First-principles data

Compound  Symmetry  System  Functional  Mean atomic volume [Å^3/atom]  measured
Hf2CN  R-3m  -  GGA-PBEsol  11.8  -
GeO₄Si  I4̄m2  -  rigid-ion Morse (force field)  9.6  -
CrHfN₃Ti  P3m1  -  MACE-MPA-0 (machine-learned potential)  9.8  -
calcium metavanadate  Fm3̄m  -  GGA-PBE  11.5  -
Fe4Co3Ni  Im-3m  -  GGA-PBEsol  11.0  -
red copper oxide  Pn3̄m  under uniaxial strain of +3% in the [111] direction  rigid-ion Morse (force field)  13.0  unstrained Cu2O (Pn-3m): volume = 12.97 Å³/atom (diffraction)
As₂In₅P₂Sb  R3m  -  GGA-PBE  29.6  -
trinickel silicide  Pm3̄m  +2% (001) biaxial strain  AM05  10.6  -